First-principles data

Sn$_7$GeO$_8$(SO$_4$)$_8$ (space group P$\bar{1}$, no. 2) | r2SCANh | volume per atom: 12.8 Å³ per atom
Cr2ZrO8 (space group P-3m1), (0001) surface, no spin | r²SCAN | E$_{vac}$ − E$_{VBM}$: 8.92 eV
Ta$_6$Mo$_5$Fe (space group Immm, no. 71) | r²SCAN | shear modulus of elasticity: 91 GPa | elastic modulus (E): 241 GPa
tetragonal hafnium dioxide | r2SCAN+rVV10 | volume per atom: 11.0 Å³ per atom [measured: HfO2 (P21/c): volume 11.53 Å³/atom (diffraction)]